First-principles data

Compound; Symmetry; System; experiment; Method; Remark; Electron affinity [eV]
ordered In₀.₅Al₀.₅As₀.₅Sb₀.₅(112̄0) surface; R3m, no. 160; 6.4 Å film; -; GGA-PBEsol; -; 4.85
Sb₂Te₃; R3̄m, no. 166; sheet, 3 layers; -; HSE06+D3(BJ); -; 4.35
epsilon-InSe; P-6m2; sheet, 1 layer; InSe (layered, R3m): electron affinity 4.45 eV (few layers); PBE+D3(BJ); -; 4.36
GeSi₅(100) surface; Imm2, no. 44; 3.9 Å film, hydrogen-capped; -; GGA-PBE; -; 2.82
BN; P6̄m2, no. 187; sheet, 2 layers; BN (cubic, F-43m): electron affinity -0.3 eV; r2SCAN+rVV10; doubtful; 1.05
Ca₃BN₃(110) surface; P4/mmm, no. 123; 10.1 Å film; -; DFT-LDA; -; 2.42
Cs3OCl; Pnma; (010) surface, 9.0 Å film; -; GGA-PBE; -; 1.12
SnPS₃; R3̄, no. 148; sheet, 2 layers; -; HSE06@PBE; -; 3.86
Hf₂SnS₆; C2/m, no. 12; sheet, 2 layers; -; rSCAN; -; 5.60
LiBSe₂(112̄0) surface; P3m1, no. 156; 7.0 Å film; -; GGA-PBE; -; 3.40
EuSrAsI(112̄0) surface; R3m, no. 160; 4.5 Å film; -; HSE; -; 2.13
Ga₃AsSb₂(112̄0) surface; P3m1, no. 156; 4.3 Å film; -; GGA-PBE; -; 3.87